At the DFT-PBEsol level, IrO2 (space group P42/mnm) (-2.25% biaxial strain in the (100) plane) shows an electron-phonon coupling constant λ of 0.167 and an electrons' mean free path at 300 K of 15.13 nm.
At the DFT (r2SCAN) level, calcium dicarbide-I shows a volume of 16.0 Å³/atom. Measurements on CaC2 (P-1) find a volume of 16.32 Å³/atom (diffraction).
At the DFT-PBEsol level, MgCdBeS$_3$ (space group P3m1, No. 156) shows a density of 3.294 g/cm³, a mean distance to the nearest neighbour of 2.286 Å, a lattice constant a of 3.819 Å, a lattice constant c of 9.656 Å and a mean distance from the Be site to its 4 nearest neighbours of 2.231 Å.
According to DFT-PBEsol, rocksalt tantalum(IV) carbide (at 5 gigapascals) has an elastic constant C44 of 186.7 GPa, a Poisson's ratio (Hill average) of 0.232, a longitudinal speed of sound in a polycrystal of 6.801 km/s, a transverse speed of sound in a polycrystal of 4.016 km/s and an elastic Debye temperature of 599.5 K. Experimentally, TaC (B1, Fm-3m) at ambient pressure has a C44 of 153 GPa (single crystal, ultrasonics). Experimentally, TaC (Fm-3m) at ambient pressure has a Debye temperature of 489 K (calorimetric, computed per mole of metal atoms only, low-temperature specific heat). Experimentally, TaC (face centered cubic, Fm-3m) at ambient pressure has a Poisson's ratio of 0.24.